First-principles data

Compound & Symmetry & System & Functional & Volume [Å³ per atom] & lab value \\
\hline
CrB2 & R-3m & no spin & r²SCAN & 7.7 & CrB2 (P6/mmm): volume = 7.82 Å³/atom (diffraction) \\
LaCuS2 & Pa-3 & - & r²SCAN & 23.3 & LaCuS2 (P21/c): volume = 20.86 Å³/atom (diffraction) \\
ferroelectric potassium dihydrogen arsenate & - & - & HSE06 & 13.5 & - \\
ZnHfF6 & R-3 & - & GGA-PBE & 16.6 & - \\